DFT results

Crystal & Space group & System & Method & Remark & Result & experiment \\
\hline
Ba$_{6}$Cr$_{3}$O$_{14}$ & P3 & - & SevenNet-l3i5 (machine-learned potential) & - & atomic volume 18.3 Å^3/atom & - \\
PbCuF$_{4}$ & C2/m & - & LDA+U & - & harmonic mean of the directional hole effective masses 2.243 m_e; largest atomic spin magnetic moment 0.780 μ_B & - \\
MgTiAg$_{4}$ & Cmmm & uniaxial strain ε = +0.75% along [100] & EAM (force field) & - & atomic volume 18.3 Å^3/atom & - \\
CaCdPH & P6$_{3}$mc & - & DD-r2SCANH & - & calculated energy band gap 1.98 eV & - \\
CuCd2GaS4 & I-42m & -1% uniaxial strain along [001] & hybrid DFT (HSE06) & - & calculated lowest direct band-gap energy E$_{dir}$ 1.940 eV; harmonic mean of the directional hole effective masses 0.779 m_e; elastic strain energy 0.327 meV atom⁻¹; σ (uniaxial, tension positive) -0.466 GPa & - \\
Cs$_{2}$N$_{3}$I & P4/mbm & in the Cs$_{2}$N$_{3}$Br lattice & PBEsol+D3(BJ) & - & harmonic mean of the directional hole effective masses 0.925 m_e & - \\
SrBi$_{2}$TiO$_{6}$ & R3 & at a pressure of 3 GPa & DFT (r2SCAN) & - & atomic volume 14.4 Å^3/atom & - \\
USi$_{3}$ & Pm-3m & +1% (001) biaxial strain & PET-OMat-S (machine-learned potential) & - & elastic strain energy 2.168 meV atom⁻¹; average in-plane stress (tensile positive) 2.059 GPa & - \\
SbAlBP$_{3}$ & Imm2 & - & rSCAN & - & electronic DOS in a window of about ±0.2 eV centered on the Fermi energy 0.181 states/eV per atom & - \\
KAuSe$_{2}$ & P4/mbm & - & SevenNet-0 (machine-learned potential) & - & atomic volume 29.1 Å^3/atom & volume 27.16 Å³/atom (diffraction) \\
Li$_{8}$Sn & I4/mmm & - & DFT (PBEsol) & - & formation energy -0.18 eV atom⁻¹ & - \\
Cs$_{3}$BiO$_{4}$ & Imm2 & - & BEEF-vdW & - & atomic volume 30.1 Å^3/atom & - \\
Mn$_{2}$AlB$_{2}$ MAB phase & - & - & MACE-MPA-0 (machine-learned potential) & - & formation energy -0.51 eV atom⁻¹ & - \\
GaVO$_{4}$ & Pnc2 & - & hybrid DFT (HSE06) & - & formation energy -2.12 eV atom⁻¹ & - \\
Ca$_{3}$SnF$_{2}$ & Cmcm & at a pressure of 0.5 GPa & SG4 & doubtful & electron effective mass m* 0.58 m_e & - \\
zinc-blende SiGe & - & uniaxial strain ε = -2.4% along [001] & PBEsol0 & - & calculated lowest direct band-gap energy E$_{dir}$ 3.297 eV & - \\